cubic lithium sulfide
functional: PBEsol
Voigt-Reuss-Hill Poisson ratio ν_VRH: 0.185
vL (polycrystal): 7.190 km/s
transverse sound velocity vt of the polycrystalline aggregate: 4.470 km/s
elastic-constant Debye temperature TD: 594.2 K

rock-salt NaF (Fm-3m), at 6 GPa
functional: PBEsol
Voigt-Reuss-Hill Poisson ratio ν_VRH: 0.279
vL (polycrystal): 6.469 km/s
transverse sound velocity vt of the polycrystalline aggregate: 3.580 km/s
elastic-constant Debye temperature TD: 529.8 K
lab value: NaF (Fm-3m) at ambient pressure: Poisson's ratio = 0.24 (single crystal, 300 K, isotropic average of handbook single-crystal elastic constants), longitudinal speed of sound = 5.67 km/s (298 K), transverse speed of sound = 3.33 km/s (isotropic speed); NaF (NaCl structure, Fm-3m) at ambient pressure: Debye temperature = 492 K (298 K, from elastic constants)

C15 V2Zr (Fd-3m)
functional: PBEsol
Voigt-Reuss-Hill Poisson ratio ν_VRH: 0.456
vL (polycrystal): 5.018 km/s
transverse sound velocity vt of the polycrystalline aggregate: 1.424 km/s
elastic-constant Debye temperature TD: 192.2 K
lab value: Debye temperature = 219 K (Laves phase, calorimetric)

silver iodide (Fm-3m)
functional: PBEsol
Voigt-Reuss-Hill Poisson ratio ν_VRH: 0.365
vL (polycrystal): 3.003 km/s
transverse sound velocity vt of the polycrystalline aggregate: 1.386 km/s
elastic-constant Debye temperature TD: 155.4 K
lab value: AgI (B3, F-43m): longitudinal speed of sound = 2.28 km/s (polycrystal), transverse speed of sound = 0.86 km/s (polycrystal); AgI (zincblende, F-43m): Debye temperature = 134 K; AgI (β, P63mc): Poisson's ratio = 0.4

zinc-blende AlP (F-43m)
functional: LDA
Voigt-Reuss-Hill Poisson ratio ν_VRH: 0.277
Vickers hardness predicted by an empirical model: 7.098 GPa
vL (polycrystal): 7.987 km/s
transverse sound velocity vt of the polycrystalline aggregate: 4.437 km/s
elastic-constant Debye temperature TD: 540.6 K
lab value: Knoop hardness = 500 kgf/mm² (zincblende, 300 K), Debye temperature = 687 K (300 K)

cubic perovskite cesium cadmium bromide (Pm-3m)
functional: PBEsol
Voigt-Reuss-Hill Poisson ratio ν_VRH: 0.303
vL (polycrystal): 3.119 km/s
transverse sound velocity vt of the polycrystalline aggregate: 1.659 km/s
elastic-constant Debye temperature TD: 172.1 K

half-Heusler NiLuSb (F-43m)
functional: PBEsol
Voigt-Reuss-Hill Poisson ratio ν_VRH: 0.240
vL (polycrystal): 4.452 km/s
transverse sound velocity vt of the polycrystalline aggregate: 2.604 km/s
elastic-constant Debye temperature TD: 318.3 K
lab value: longitudinal speed of sound = 4.5 km/s (polycrystal, 295 K, ultrasonic pulse measurement), transverse speed of sound = 2.585 km/s (polycrystal, 295 K, ultrasonic pulse measurement)

vacancy-ordered double perovskite rubidium hexabromotellurate
functional: PBEsol
Voigt-Reuss-Hill Poisson ratio ν_VRH: 0.283
vL (polycrystal): 2.264 km/s
transverse sound velocity vt of the polycrystalline aggregate: 1.245 km/s
elastic-constant Debye temperature TD: 127.3 K

cubic BAs (F-43m), +3% biaxial strain in the (001) plane
functional: PBEsol
Voigt-Reuss-Hill Poisson ratio ν_VRH: 0.121
vL (polycrystal): 7.427 km/s
transverse sound velocity vt of the polycrystalline aggregate: 4.877 km/s
elastic-constant Debye temperature TD: 655.8 K
lab value: unstrained BAs (cubic, F-43m): Poisson's ratio = 0.22; unstrained BAs (zincblende, F-43m): Debye temperature = 800 K

vacancy-ordered double perovskite Rb2SnBr6 (Fm-3m)
functional: PBEsol
Voigt-Reuss-Hill Poisson ratio ν_VRH: 0.281
vL (polycrystal): 2.255 km/s
transverse sound velocity vt of the polycrystalline aggregate: 1.245 km/s
elastic-constant Debye temperature TD: 128.3 K

rock-salt BaSe (Fm-3m)
functional: PBEsol
Voigt-Reuss-Hill Poisson ratio ν_VRH: 0.259
vL (polycrystal): 3.737 km/s
transverse sound velocity vt of the polycrystalline aggregate: 2.131 km/s
elastic-constant Debye temperature TD: 215.1 K

FeSi-type ruthenium monosilicide (P2_13)
functional: PBEsol
Voigt-Reuss-Hill Poisson ratio ν_VRH: 0.293
vL (polycrystal): 6.755 km/s
transverse sound velocity vt of the polycrystalline aggregate: 3.654 km/s
elastic-constant Debye temperature TD: 517.8 K

zinc-blende ZnSe, at 3 GPa
functional: PBE
Voigt-Reuss-Hill Poisson ratio ν_VRH: 0.329
vL (polycrystal): 4.487 km/s
transverse sound velocity vt of the polycrystalline aggregate: 2.267 km/s
elastic-constant Debye temperature TD: 268.1 K
lab value: ZnSe (F-43m) at ambient pressure: Poisson's ratio = 0.28 (polycrystal, CVD), longitudinal speed of sound = 4.27 km/s (298 K), transverse speed of sound = 2.46 km/s; ZnSe (cubic, F-43m) at ambient pressure: Debye temperature = 273 K (300 K)

Au5Cd (F-43m)
functional: PBEsol
Voigt-Reuss-Hill Poisson ratio ν_VRH: 0.417
vL (polycrystal): 3.220 km/s
transverse sound velocity vt of the polycrystalline aggregate: 1.217 km/s
elastic-constant Debye temperature TD: 155.0 K

alpha-germanium
functional: PBEsol
Voigt-Reuss-Hill Poisson ratio ν_VRH: 0.212
vL (polycrystal): 4.986 km/s
transverse sound velocity vt of the polycrystalline aggregate: 3.012 km/s
elastic-constant Debye temperature TD: 349.5 K
lab value: Poisson's ratio = 0.273 (300 K), longitudinal speed of sound = 5400 m/s (low frequency), transverse speed of sound = 3.26 km/s, Debye temperature = 373 K (calorimetric)

rock-salt PbTe (Fm-3m)
functional: PET-OMAD-S (machine-learned potential)
Voigt-Reuss-Hill Poisson ratio ν_VRH: 0.285
vL (polycrystal): 2.816 km/s
transverse sound velocity vt of the polycrystalline aggregate: 1.543 km/s
elastic-constant Debye temperature TD: 159.0 K
lab value: Poisson's ratio = 0.26, longitudinal speed of sound = 2900 m/s (NaCl type), transverse speed of sound = 1610 m/s, or 1.61 km/s (rock-salt, ultrasonic), Debye temperature = 135.2 K (rocksalt, overall value, powder X-ray diffraction)

cubic rubidium selenide
functional: PBEsol
Voigt-Reuss-Hill Poisson ratio ν_VRH: 0.302
vL (polycrystal): 2.744 km/s
transverse sound velocity vt of the polycrystalline aggregate: 1.460 km/s
elastic-constant Debye temperature TD: 139.8 K

fluorite calcium fluoride
functional: LDA
Voigt-Reuss-Hill Poisson ratio ν_VRH: 0.298
vL (polycrystal): 6.937 km/s
transverse sound velocity vt of the polycrystalline aggregate: 3.720 km/s
elastic-constant Debye temperature TD: 531.8 K
lab value: Poisson's ratio = 0.29 (fluorite, isotropic polycrystal average), longitudinal speed of sound = 6.655 km/s (fluorite, 298 K, Hill average of single-crystal constants, pulse ultrasonic), transverse speed of sound = 3.62 km/s (fluorite), Debye temperature = 474 K (representative value)

KF (Fm-3m)
functional: LDA
Voigt-Reuss-Hill Poisson ratio ν_VRH: 0.293
vL (polycrystal): 5.099 km/s
transverse sound velocity vt of the polycrystalline aggregate: 2.757 km/s
elastic-constant Debye temperature TD: 354.3 K
lab value: Poisson's ratio = 0.275 (isotropic average of measured elastic constants), longitudinal speed of sound = 4.618 km/s (rock salt, 295 K, Hill average of single-crystal constants, ultrasonic pulse), transverse speed of sound = 2.548 km/s (NaCl structure, polycrystal, derived from elastic constants and density, VRH average), Debye temperature = 336 K (from elastic constants at 4.2 K)

FeVP (F-43m)
functional: PBEsol
Voigt-Reuss-Hill Poisson ratio ν_VRH: 0.283
vL (polycrystal): 7.968 km/s
transverse sound velocity vt of the polycrystalline aggregate: 4.380 km/s
elastic-constant Debye temperature TD: 629.9 K

half-Heusler lithium zinc phosphide, at 3 GPa
functional: PBEsol
Voigt-Reuss-Hill Poisson ratio ν_VRH: 0.211
vL (polycrystal): 6.460 km/s
transverse sound velocity vt of the polycrystalline aggregate: 3.910 km/s
elastic-constant Debye temperature TD: 526.0 K

NaCl-type strontium sulfide
functional: PBEsol
Voigt-Reuss-Hill Poisson ratio ν_VRH: 0.233
vL (polycrystal): 5.159 km/s
transverse sound velocity vt of the polycrystalline aggregate: 3.044 km/s
elastic-constant Debye temperature TD: 336.5 K

cubic potassium antimonide
functional: PBEsol
Voigt-Reuss-Hill Poisson ratio ν_VRH: 0.281

zinc-blende boron phosphide, at 5 GPa
functional: PBEsol
Voigt-Reuss-Hill Poisson ratio ν_VRH: 0.153
vL (polycrystal): 11.57 km/s
transverse sound velocity vt of the polycrystalline aggregate: 7.407 km/s
elastic-constant Debye temperature TD: 1082 K
lab value: BP (F-43m) at ambient pressure: Poisson's ratio = 0.19, Debye temperature = 985 K

NaCl-type barium oxide
functional: LDA
Voigt-Reuss-Hill Poisson ratio ν_VRH: 0.296
vL (polycrystal): 4.736 km/s
transverse sound velocity vt of the polycrystalline aggregate: 2.549 km/s
elastic-constant Debye temperature TD: 310.4 K
lab value: Poisson's ratio = 0.256 (rock salt, single crystal, 298 K, Hill average from single-crystal constants, ultrasonic pulse), longitudinal speed of sound = 4.523 km/s (rock salt, 298 K, adiabatic, Hill average of single-crystal constants, ultrasonic pulse), transverse speed of sound = 2.473 km/s (rock salt, 280 K, adiabatic, Hill average of single-crystal constants, ultrasonic pulse), Debye temperature = 370 K (rock salt, calorimetric, from very high temperature heat capacity)

elpasolite YNaCs2Br6
functional: PBEsol
Voigt-Reuss-Hill Poisson ratio ν_VRH: 0.276
vL (polycrystal): 2.727 km/s
transverse sound velocity vt of the polycrystalline aggregate: 1.516 km/s
elastic-constant Debye temperature TD: 153.1 K

rock-salt lithium fluoride
functional: PBE
Voigt-Reuss-Hill Poisson ratio ν_VRH: 0.218
vL (polycrystal): 7.112 km/s
transverse sound velocity vt of the polycrystalline aggregate: 4.269 km/s
elastic-constant Debye temperature TD: 691.7 K
lab value: Poisson's ratio = 0.225, longitudinal speed of sound = 7.203 km/s (rock salt, 297 K, adiabatic, Hill average from single-crystal constants, resonance), transverse speed of sound = 4.301 km/s (rock salt, 295 K, adiabatic, Hill average from single-crystal constants, ultrasonic pulse), Debye temperature = 736 K (calorimetric)

cesium auride (Pm-3m)
functional: PBEsol
Voigt-Reuss-Hill Poisson ratio ν_VRH: 0.271
vL (polycrystal): 1.849 km/s
transverse sound velocity vt of the polycrystalline aggregate: 1.037 km/s
elastic-constant Debye temperature TD: 104.3 K
lab value: Debye temperature = 72 K (CsCl type, 4.2 K, from recoil-free fraction relative to metallic Au, at 1 bar, 197Au Mössbauer spectroscopy)

TiSiC2 (P-4m2), -1% biaxial strain in the (110) plane
functional: PBEsol
Voigt-Reuss-Hill Poisson ratio ν_VRH: 0.365
vL (polycrystal): 8.684 km/s
transverse sound velocity vt of the polycrystalline aggregate: 4.001 km/s
elastic-constant Debye temperature TD: 593.8 K

B2 cesium chloride
functional: PBE
Voigt-Reuss-Hill Poisson ratio ν_VRH: 0.280
vL (polycrystal): 2.543 km/s
transverse sound velocity vt of the polycrystalline aggregate: 1.406 km/s
elastic-constant Debye temperature TD: 139.9 K
lab value: Poisson's ratio = 0.264 (isotropic value compiled from measured elastic data), longitudinal speed of sound = 2.82 km/s (CsCl type, 286 K, Hill average from single-crystal constants, ultrasonic pulse), transverse speed of sound = 1.585 km/s (CsCl structure, polycrystal, derived from elastic constants and density, VRH average), Debye temperature = 168 K (CsCl structure, 0 K, from elastic constants, low-temperature limit)

L12 scandium trialuminide
functional: PET-OMAD-S (machine-learned potential)
Voigt-Reuss-Hill Poisson ratio ν_VRH: 0.200
vL (polycrystal): 7.310 km/s
transverse sound velocity vt of the polycrystalline aggregate: 4.476 km/s
elastic-constant Debye temperature TD: 573.7 K
lab value: Poisson's ratio = 0.201

rock-salt barium sulfide (Fm-3m)
functional: PBE
Voigt-Reuss-Hill Poisson ratio ν_VRH: 0.255
vL (polycrystal): 4.205 km/s
transverse sound velocity vt of the polycrystalline aggregate: 2.410 km/s
elastic-constant Debye temperature TD: 247.6 K